{"formula": "Au3Al", "sg": "R-3m", "xc": "DFT (PBEsol)", "density of electronic states g(E) within roughly 0.2 eV on either side of the Fermi level [states/eV per atom]": 0.280, "intraband plasma frequency ωp (isotropic average) [eV]": 5.890, "ωp (basal plane) [eV]": 6.106, "c-axis Drude plasma frequency [eV]": 5.430, "bulk resistivity × MFP, directional mean [10⁻¹⁶ Ω m²]": 13.87, "resistivity–mean free path product in the basal plane [10⁻¹⁶ Ω m²]": 12.34}
{"formula": "Ru2Ag", "sg": "P-6m2", "xc": "PBEsol+SOC", "magnetic moment per atom [Bohr magnetons per atom]": 0.1}
{"formula": "Cd5SSe2Te2", "sg": "R3m", "xc": "DFT (PBEsol)", "ΘD (elastic) [K]": 223.2}
{"formula": "Cs2Y2MgZnSe6", "sg": "Amm2", "xc": "DFT (PBEsol)", "enthalpy of formation [eV per atom]": -1.5}
{"formula": "Ba2OTe", "sg": "P4/nmm", "case": "+3% shear strain between [001] and [100]", "xc": "DFT (r2SCAN)", "frequency of the lowest Γ-point optical mode (negative values denote imaginary frequencies) [1/cm]": 36.59, "relative permittivity εr (electronic contribution, averaged over directions)": 4.840, "polarization-averaged long-wavelength refractive index": 2.200}
{"formula": "KGeH3", "sg": "R3m", "xc": "GW (G0W0 from r2SCAN)", "calculated VBM–CBM gap [eV]": 3.3}
{"formula": "SrPd2In", "sg": "R-3m", "xc": "DFT (r2SCAN)", "enthalpy of formation [eV per atom]": -0.7}
{"formula": "Tl2SnPbSe3", "sg": "Cm", "xc": "DFT (r2SCAN)", "hole eff. mass (directional harmonic avg.) [mₑ]": 0.192}
{"formula": "NiMoF6", "sg": "R-3", "xc": "DFT-LDA", "remark": "doubtful: it relaxed to a cell whose proportions differ from the given one's by over 8%", "enthalpy of formation [eV per atom]": -2.5}
{"formula": "InGa2AsSb2", "sg": "P3m1", "xc": "hybrid DFT (HSE06)", "calculated VBM–CBM gap [eV]": 0.0}
{"formula": "AgAlS2", "sg": "P3m1", "xc": "MACE-MPA-0 (machine-learned potential)", "volume per atom [Å³/atom]": 19, "experiment": "volume 18.14 Å³/atom (diffraction)"}
{"formula": "Ga7AlN5As3", "sg": "P3m1", "case": "-1.5% biaxial strain in the (0001) plane", "xc": "DFT (r2SCAN)", "density of electronic states g(E) within roughly 0.4 eV on either side of the Fermi level [states/eV per atom]": 0.074, "strain energy [meV per atom]": 5.720, "average in-plane normal stress (+ tensile, − compressive) [GPa]": -4.136}
{"formula": "BaSiF", "sg": "R-3m", "xc": "M06-SX", "calculated VBM–CBM gap [eV]": 0.4}
{"formula": "CdGe2", "sg": "R-3m", "xc": "hybrid DFT (HSE06)", "calculated VBM–CBM gap [eV]": 0.0}
{"formula": "ScInN2", "sg": "P-3m1", "xc": "evGW@r2SCAN", "calculated VBM–CBM gap [eV]": 1.9}
{"formula": "InCdVBr6", "sg": "P312", "xc": "SevenNet-l3i5 (machine-learned potential)", "frequency of the lowest Γ-point optical mode (negative values denote imaginary frequencies) [1/cm]": 31.31}
{"formula": "InGa2P3", "sg": "P3m1", "case": "+1.6% biaxial strain in the (0001) plane, other dimensions held", "xc": "DFT (r2SCAN)", "strain energy [meV per atom]": 6.527, "average in-plane normal stress (+ tensile, − compressive) [GPa]": 2.922}
{"formula": "TaW7", "sg": "P4/mmm", "xc": "SCAN+rVV10", "remark": "doubtful: it includes the strain energy of another functional's geometry", "enthalpy of formation [eV per atom]": -0.1}
{"formula": "Pd2In", "sg": "R3m", "xc": "LDA (VWN)", "remark": "doubtful", "average vF [10⁵ m/s]": 6.216}
{"formula": "Ba4SiGeO8", "sg": "Pmn21", "xc": "rigid-ion Morse (force field)", "highest Gamma-point phonon wavenumber of the calculated cell [1/cm]": 903.0}
{"formula": "LiYSSe", "sg": "R3m", "xc": "hybrid DFT (HSE06)", "remark": "without LO-TO splitting", "highest-frequency Γ mode without LO–TO splitting [1/cm]": 298}
{"formula": "ZrRhAl2", "sg": "P4/mmm", "xc": "DFT (r2SCAN)", "density of electronic states g(E) within roughly 0.2 eV on either side of the Fermi level [states/eV per atom]": 0.585, "average vF [10⁵ m/s]": 4.548, "intraband plasma frequency ωp (isotropic average) [eV]": 4.985, "ωp (basal plane) [eV]": 5.510, "c-axis Drude plasma frequency [eV]": 3.720, "bulk resistivity × MFP, directional mean [10⁻¹⁶ Ω m²]": 11.87}
{"formula": "SiGe9", "sg": "Cm", "xc": "GFN1-xTB (tight binding)", "volume per atom [Å³/atom]": 24}
{"formula": "NiAuAg2", "sg": "R3m", "xc": "MACE-MPA-0 (machine-learned potential)", "GH [GPa]": 31.52, "polycrystalline Young's modulus (Hill) [GPa]": 85.91, "second-order elastic constant C11 [GPa]": 162.1, "second-order elastic constant C12 [GPa]": 88.32, "second-order elastic constant C13 [GPa]": 69.75, "second-order elastic constant C33 [GPa]": 161.8}
{"formula": "ZrNbS3Te", "sg": "P3m1", "xc": "DFT-LDA", "calculated VBM–CBM gap [eV]": 0.0}
{"formula": "Lu4Se5S", "sg": "P-1", "xc": "DFT (PBEsol)", "remark": "without LO-TO splitting", "highest-frequency Γ mode without LO–TO splitting [1/cm]": 271}
{"formula": "W5RuN6", "sg": "P-6m2", "xc": "DFT (r2SCAN)", "density of electronic states g(E) within roughly 0.4 eV on either side of the Fermi level [states/eV per atom]": 0.534}
{"formula": "CaLi2In", "sg": "Fm-3m", "case": "on the lattice of CaAu2In", "xc": "DFT (PBEsol)", "electron-phonon resistivity at 300 K [micro-ohm cm]": 32}
{"formula": "Nb4GaSi", "sg": "I422", "case": "on the lattice of Zr4GaSi", "xc": "DFT (PBEsol)", "remark": "without LO-TO splitting", "highest-frequency Γ mode without LO–TO splitting [1/cm]": 295}
{"formula": "NaAgYInI6", "sg": "R3", "xc": "DFT (PBEsol)", "relative permittivity εr (electronic contribution, averaged over directions)": 5.281, "polarization-averaged long-wavelength refractive index": 2.298}
{"formula": "Ag2LaPtGa", "sg": "I4mm", "xc": "mBEEF", "density of electronic states g(E) within roughly 0.2 eV on either side of the Fermi level [states/eV per atom]": 0.344}
{"formula": "pyrite PtN2", "xc": "HISS+SOC", "calculated VBM–CBM gap [eV]": 3.6}